crystal & space group & system & theory & remark & result & observed \\
\hline
SmBi$_{2}$O$_{4}$Cl & P4/mmm & - & DFT (r2SCAN) & - & rms displacement at 298 K (Sm, c) 0.089 Å; rms displacement at 298 K (Sm, perpendicular to c) 0.069 Å; rms displacement at 298 K (Bi, c) 0.078 Å; rms displacement at 298 K (Bi, perpendicular to c) 0.077 Å; rms displacement at 298 K (O, c) 0.096 Å; rms displacement at 298 K (O, perpendicular to c) 0.080 Å & - \\
delafossite LaCuO$_{2}$ & R$\bar{3}$m & La 3d5/2 level & hybrid DFT (HSE06) & - & binding energy from the valence band top 827.28 eV & - \\
InMnAg$_{2}$Se$_{4}$ & I$\bar{4}$, #82 & - & r2SCAN+rVV10 & - & mean phonon frequency (Ag) 81 cm-1; mean phonon frequency (Mn) 176 cm-1; mean phonon frequency (In) 117 cm-1; mean phonon frequency (Se) 140 cm-1 & - \\
MnV$_{4}$Se$_{8}$ & F$\bar{4}$3m & T = 300 K & DFT (r2SCAN) & - & frequency below which heat is carried in 100 nm grains (50%) 50 cm-1; frequency below which heat is carried in 100 nm grains (90%) 94 cm-1 & - \\
DyPtAs & P6$_{3}$/mmc & - & DFT (r2SCAN) & - & resistivity at 300 K (a) 49 μΩ cm; resistivity at 300 K (c) 40 μΩ cm & - \\
Hf$_{5}$ZnSb$_{3}$ & P6$_{3}$/mcm & - & DFT (r2SCAN) & - & resistivity at 300 K (a) 56 μΩ cm; resistivity at 300 K (c) 41 μΩ cm & - \\
LiYS$_{2}$ & R$\bar{3}$m & mobile electrons & HSE06+SOC & - & highest power factor over relaxation time (300 K) 11 ×10¹⁰ W/(m K² s); highest power factor over relaxation time (600 K) 31 ×10¹⁰ W/(m K² s); highest power factor over relaxation time (900 K) 56 ×10¹⁰ W/(m K² s) & - \\
RbHoO$_{2}$ & R$\bar{3}$m & - & DFT (r2SCAN) & 4f levels left out & calculated least direct gap 4.30 eV & - \\
TiAt$_{2}$ & P$\bar{3}$m1 & - & r2SCAN+rVV10 & - & isochoric specific heat at 298 K 0.156 J/(g K) & - \\
Sr2SnN2 & Cmce & - & DFT (r2SCAN) & - & rms displacement at 298 K (N, a) 0.098 Å; rms displacement at 298 K (N, b) 0.084 Å; rms displacement at 298 K (N, c) 0.093 Å & - \\
rhombohedral BiAlO$_{3}$ & R3c & T = 300 K & DFT (r2SCAN) & - & cubic forces at classical thermal displacements percent of harmonic 13; four phonon percent of heat carrying phonons scattering 15; tunnelling percent of conductivity 12 & - \\
CaCu3Rh4O12 & Im-3 & - & DFT (r2SCAN) & has imaginary modes; without LO-TO splitting & top optical phonon 680 cm⁻¹ & - \\
alpha-BeH2 & Ibam & at 300 K & DFT (r2SCAN) & - & frequency below which heat is carried (50%) 137 cm-1; frequency below which heat is carried (90%) 323 cm-1 & - \\
VAu2 & Immm & at 300 K & DFT (r2SCAN) & - & frequency below which heat is carried (50%) 49 cm-1; frequency below which heat is carried (90%) 86 cm-1 & - \\
ordered Hf$_{0.125}$Ti$_{0.875}$N & Fm$\bar{3}$m & Ti 2p level, reference: titanium, in space group 194 & DFT (r2SCAN) & - & binding energy from the Fermi level 454.77 eV; binding energy shift 0.97 eV; initial state part of the shift 1.11 eV; screening part of the shift -0.14 eV & - \\
TiFe$_{4}$Si$_{3}$ & P4/mmm & - & DFT (r2SCAN) & - & vibrational free energy (50 K) 57 meV/atom; vibrational free energy (100 K) 57 meV/atom; vibrational free energy (200 K) 50 meV/atom; vibrational free energy (298 K) 35 meV/atom; vibrational free energy (600 K) -49 meV/atom; vibrational free energy (1000 K) -217 meV/atom & - \\
Co$_{2}$FeAl & Fm$\bar{3}$m & Co 2p level, reference: CoTe2, in space group 164 & DFT (r2SCAN) & - & binding energy from the Fermi level 778.20 eV; binding energy shift 0.14 eV; initial state part of the shift 0.19 eV; screening part of the shift -0.05 eV & - \\
Sr$_{5}$P$_{4}$ & Cmce & - & r2SCAN+rVV10 & - & highest phonon frequency 376 cm-1; mean phonon frequency 156 cm-1; Debye temperature of the mean phonon frequency 300 K; widest phonon gap 94 cm-1; zero point energy 29.0 meV/atom; isochoric specific heat at 298 K 0.378 J/(g K) & - \\
GeO$_{2}$ & I$\bar{4}$m2 & - & DFT (r2SCAN) & - & electronic permittivity 2.50; ionic permittivity 2.16; refractive index 1.58; birefringence 0.003; reflectance below the gap 0.051; electronic polarisability 4.08 Å³ per formula unit & GeO2 (P42/mnm): electronic permittivity 4.4 (along c); GeO2 (hexagonal, P3121): size of the birefringence 0.04; GeO2 (quartz, P3121): refractive index 1.735 \\
RbDyO2 & R-3m & at 300 K & DFT (r2SCAN) & - & median free path (heat carriers) 19 nm; median speed (heat carriers) 2.4 km/s; median lifetime (heat carriers) 8.7 ps & - \\
InGeS$_{3}$ & P$\bar{3}$1m & - & DFT (r2SCAN) & - & Frohlich binding (hole) 56 meV; Frohlich binding (electron) 19 meV & - \\
KLaGeS$_{4}$ & P2$_{1}$ & - & r2SCAN+rVV10 & - & mean on site force constant (K) 24 N/m; mean on site force constant (La) 119 N/m; mean on site force constant (Ge) 281 N/m; mean on site force constant (S) 121 N/m & - \\
PtGeSeS2 & C2/m & - & r2SCAN and r2SCAN+rVV10 & - & electronic permittivity 7.35; ionic permittivity 0.99; refractive index 2.71; birefringence 0.567; reflectance below the gap 0.212; electronic polarisability 18.3 Å³ per formula unit & - \\
LiNbO3-type LiUO$_{3}$ & - & - & r2SCAN+U & - & rms displacement along one axis at 298 K (Li) 0.215 Å; rms displacement along one axis at 298 K (U) 0.063 Å; rms displacement along one axis at 298 K (O) 0.098 Å & - \\